Task: estimate the HSE06 result for GaAgCa$_2$ [Fm-3m].
Answer: elastic constant C44 33.86 GPa, Poisson's ratio (Hill average) 0.259, longitudinal speed of sound in a polycrystal 3.997 km/s, transverse speed of sound in a polycrystal 2.278 km/s and elastic Debye temperature 256.1 K

Task: estimate the PBEsol result for CoVSi [P6$_3$mc].
Answer: volume 11.9 Å³ per atom
In the lab, CoVSi (Pnma) shows a volume of 12.23 Å³/atom (293 K, diffraction).

Q: What does r2SCAN+D3(BJ)-ATM+SOC give for KTlRb$_2$H$_4$ [Cmmm]?
A: The formation energy is -0.09 eV per atom.

Task: estimate the PBEsol result for Cs4Au2PAs [Amm2].
Answer: bulk modulus 18 GPa

Task: estimate the HSE06 result for AlIn$_3$N$_2$P$_2$ [Cm].
Answer: volume 18.8 Å³ per atom

Q: What does HSE06 give for PtAlGe [F-43m]?
A: The volume is 17.2 Å³ per atom.

Q: What does r2SCAN give for Ca2MgN6C6O6 [R-3]?
A: The volume is 10.0 Å³ per atom.

Q: What does PBEsol give for C11b Cr2Al [I4/mmm] (+2% uniaxial strain along [100], other dimensions held) (remark: without LO-TO splitting)?
A: The highest zone-center phonon frequency is 387 cm⁻¹.